Crystal & Space group & System & Method & Result & experiment \\
\hline
C15 YAl₂ & - & +1% biaxial strain in the (001) plane & PW91 & average volume per atom 21 A^3/atom & - \\
Heusler MnRu₂Si & #225 & +3% biaxial strain in the (001) plane & GGA-PBEsol & mean density of states in a window of roughly ±0.2 eV centred on E_F 0.581 states/eV per atom; average band velocity magnitude at E_F 2.949 10⁵ m/s; DOS spin polarization near E_F 94.05 %; highest spin moment of any atom 2.884 Bohr magnetons; strain energy E_s 29.29 meV atom⁻¹; ⟨σ_∥⟩ (tension positive) 12.37 GPa & - \\
V₂Pt₃SSe₉ & #156 & +1.5% shear strain between [0001] and [1-100] & PBE+D3(BJ) & calculated electronic band gap 0.0 eV & - \\
LiHS & #26 & - & GGA-PBE & CBM effective mass 0.51 m_0 & - \\
TaNbCo₃Ga & #187 & -1.6% uniaxial strain along [0001] & PET-OMat-S (machine-learned potential) & strain energy E_s 2.627 meV atom⁻¹; σ_uniaxial (tensile > 0) -4.045 GPa & - \\
Cu2O & Pn-3m & +1.2% biaxial strain in the (001) plane & GGA-PBEsol & average volume per atom 13 A^3/atom & unstrained Cu2O (Pn-3m): volume 12.96 Å³/atom (diffraction) \\
Al₂SSe₂ & #156 & at 3 GPa & PBE+D3 & average volume per atom 19 A^3/atom & - \\
SnSiO₄ & #31 & -1.2% biaxial strain in the (001) plane & GGA-PBE & average volume per atom 10 A^3/atom & - \\
zinc-blende GaP & - & +2% biaxial strain in the (110) plane & DFT-LDA & min. optical phonon freq. at Γ (imag. as negative) 348.0 cm-1 & - \\
SbNiO3 & R3 & - & GGA-PBE & G_Hill 54.65 GPa; Hill Young's modulus E_H 145.6 GPa; highest spin moment of any atom 1.442 Bohr magnetons; VRH Poisson's ratio 0.332; speed of sound (longitudinal, polycrystalline) 5.857 km s⁻¹ & - \\
In₂PAs & #156 & - & r2SCAN meta-GGA & directional harmonic mean hole mass ⟨1/m_h*⟩⁻¹ 0.156 m_0 & - \\
AgCuAl & #107 & - & PET-OMAD-S (machine-learned potential) & E_form -0.1 eV per atom & - \\
TiSiC₂ & #156 & on the lattice of HfSiC2 & HSE06 hybrid DFT & calculated lowest direct bandgap 1.752 eV & - \\
Cu3ZnS4 & P3m1 & - & r2SCAN meta-GGA & E_form -0.4 eV per atom & - \\
AlB₂Sb₃ & #36 & at 16 GPa & GGA-PBE & average volume per atom 19 A^3/atom & - \\
HfZrN & Pmn21 & - & PET-OMAD-S (machine-learned potential) & average volume per atom 15 A^3/atom & - \\